Calculated properties

compound & symmetry & functional & remark & result & measured \\
\hline
triclinic AgNaAs2S4 & P1 & r2SCAN & - & cell volume per atom 22 Å3/atom & - \\
β-Bi2Pd & - & isotropic Eliashberg theory in PBEsol & - & superconducting critical temperature Tc from the isotropic Eliashberg equations 2.9 K & superconducting temperature = 5.1 K (β, single crystal, electrical resistivity) \\
Na2NiO2 & Cmc21 & HSE06 & - & computed lowest direct bandgap 4.05 eV & - \\
tetragonal InRh2La2 & P4/mbm & PBEsol, Reuss's bound at 300 K & - & Reuss lower bound on the bulk modulus at room temperature from GGA-PBEsol 86 GPa & - \\
orthorhombic AlScGe & Cmcm & PBEsol & - & ρ 4.56 g/cm^3; N(EF) 0.33 per eV per atom & - \\
monoclinic Nb4Na2O11 & Cm & GW (G₀W₀@r2SCAN) & - & computed Eg 3.6 eV & Nb4Na2O11 (C2/c): band gap = 3.6 eV (powder) \\
tetragonal MoMg3Er4 & I4/mmm & r2SCAN & 4f levels left out & computed Eg 0.0 eV & - \\
trigonal PbLi5 & P-3m1 & r2SCAN & - & ρ 3.56 g/cm^3; crystal binding energy relative to isolated atoms 2.07 eV/atom; N(EF) 0.41 per eV per atom & - \\
trigonal CuRhLi & P3m1 & PBE & - & ρ 7.31 g/cm^3; E_hull (compound itself excluded from the hull) 54 meV per atom; crystal binding energy relative to isolated atoms 3.69 eV/atom; N(EF) 0.76 per eV per atom & - \\
rhombohedral ZnCN2 & R-3m & r2SCAN+rVV10 & - & net magnetization 0.0 μ_B/atom & - \\
Mg2PoI2 & R-3m & r2SCAN with spin-orbit coupling & - & valence-band-edge spin splitting calculated with r²SCAN 0.000 meV; valence-band-edge Rashba constant calculated with r²SCAN 0.00 eV Å; r²SCAN spin-splitting energy ΔE at the CBM 0.000 meV; Rashba parameter at the conduction band minimum (r2SCAN) 0.00 eV Å; r2SCAN VBM valley splitting 0.000 meV & - \\
monoclinic CuC4N3 & P2_1 & HSE06 & - & computed Eg 3.5 eV & - \\
orthorhombic CuAgTl2S2 & Pccm & r2SCAN & without LO-TO splitting & maximum zone-center phonon frequency (no LO-TO splitting) 244 cm-1 & - \\
orthorhombic Cu2AgPSe4 & Pmn2_1 & HSE06 & - & computed Eg 1.3 eV & - \\
cubic InY3O6 & Ia-3 & r2SCAN & - & net magnetization 0.0 μ_B/atom & - \\
triclinic GaBi8B23S48 & P1 & r2SCAN+rVV10 & - & ρ 3.35 g/cm^3; E_hull (compound itself excluded from the hull) 32 meV per atom; crystal binding energy relative to isolated atoms 4.40 eV/atom & - \\